Simulation summary

Within DFT (r2SCAN), BFeY [P4/nmm] (under 4 GPa) (remark: doubtful: it relaxed to a cell whose proportions differ from the given one's by over 8%) is found to have a volume of 15.2 Å³ per atom.

Within DFT (r2SCAN), HfSb [P6_3/mmc] is found to have a volume of 24.2 Å³ per atom.

HfCuGa2 [Cmcm] was studied in DFT-PBEsol, where its volume equals 15.4 Å³ per atom.

CPb2Sc4 [I4/mmm] was studied in PET-OMat-S (machine-learned potential), where its volume equals 21.9 Å³ per atom.

Within DFT-PBEsol, Al2InSb3 [Imm2] is found to have a volume of 31.0 Å³ per atom.

Within PET-MAD-S 1.6+D3(BJ) (machine-learned potential), Br4Cs2I2Sn [I4/mmm] is found to have a volume of 37.8 Å³ per atom.

Within PET-OMat-S (machine-learned potential), CoSc5 [C2/m] (-1% (001) biaxial strain) is found to have a volume of 21.3 Å³ per atom.

Within DFT (r2SCAN), Sc8Te3Se9 [C2] (+3% biaxial strain in the (010) plane) is found to have a volume of 26.9 Å³ per atom.

AuBa4Pt2Zn [P-6m2] (+1.6% (11-20) biaxial strain) was studied in DFT-PBEsol, where its volume equals 37.9 Å³ per atom.

Within SOGGA, In5Ni2Zr [I4/mmm] is found to have a volume of 18.1 Å³ per atom.

Within DFT (r2SCAN), Cu5Ta [P-62m] is found to have a volume of 12.6 Å³ per atom.

HfMgNi4 [F-43m] (-3.6% (001) biaxial strain) was studied in OFR2, where its volume equals 12.4 Å³ per atom.

Co6Ge6Ti [P6/mmm] was studied in DFT (r2SCAN), where its volume equals 12.6 Å³ per atom.

Within PET-OMat-S (machine-learned potential), CaMnP2Ti [I-4m2] (remark: doubtful: it relaxed to a cell whose proportions differ from the given one's by over 8%) is found to have a volume of 17.5 Å³ per atom.

HgAg4As2 [R-3m] was studied in PET-OMat-S (machine-learned potential), where its volume equals 19.7 Å³ per atom.

Within r2SCAN+D3(BJ), Hf6AlGaP [P-6] is found to have a volume of 19.0 Å³ per atom.

Bi2S2Sb [C2/m] (+4.5% (001) biaxial strain) was studied in DFT (r2SCAN), where its volume equals 30.6 Å³ per atom.

In the lab, CaPtO3 (Cmcm) shows a volume of 11.40 Å³/atom (diffraction). CaPtO3 [P63mc] was studied in hybrid DFT (HSE06), where its volume equals 14.5 Å³ per atom.

Within GFN1-xTB (tight binding), CGe4Si4Sn [Cm] (+0.75% (100) biaxial strain) is found to have a volume of 20.9 Å³ per atom.

LuRh2ScTe2 [P-4m2] was studied in SCAN+rVV10, where its volume equals 20.7 Å³ per atom.

C2H6Br5SeTa [Cmc2_1] was studied in r2SCAN+rVV10, where its volume equals 19.6 Å³ per atom.

Within PET-OMAD-S (machine-learned potential), Cd4SSe2Te [Amm2] (under 8 GPa) is found to have a volume of 25.2 Å³ per atom.

Measurements on Br2Cu (C2/m) find a volume of 25.58 Å³/atom (293 K, diffraction). Within DFT (r2SCAN), Br2Cu [I-42d] is found to have a volume of 27.0 Å³ per atom.

Ni4Y3Zn2 [C2/m] was studied in r2SCAN+rVV10, where its volume equals 16.8 Å³ per atom.

Within PET-OMAD-S (machine-learned potential), AgAlGeS4 [C2] is found to have a volume of 21.9 Å³ per atom.

Within DFT (r2SCAN), Ga4Ni3Sr2Zn [P-4m2] is found to have a volume of 18.2 Å³ per atom.

Within BEEF-vdW, Ag3HfS4Tl [P-43m] is found to have a volume of 29.0 Å³ per atom.

As measured, CuMg2 (Fddd) has a volume of 18.22 Å³/atom (diffraction). Within DFT (r2SCAN), CuMg2 [Fm-3m] is found to have a volume of 20.2 Å³ per atom.

ordered Mg0.125Hg0.875O [Cm] was studied in DFT-PBEsol, where its volume equals 16.2 Å³ per atom.

Within DFT (r2SCAN), AgCuIr8 [P4/m] is found to have a volume of 14.2 Å³ per atom.

Ag3La4Rh [Pmm2] was studied in hybrid DFT (HSE06), where its volume equals 27.9 Å³ per atom.

Within rev-vdW-DF2, GaIn2STe2 [P4mm] (under 4 GPa) is found to have a volume of 26.0 Å³ per atom.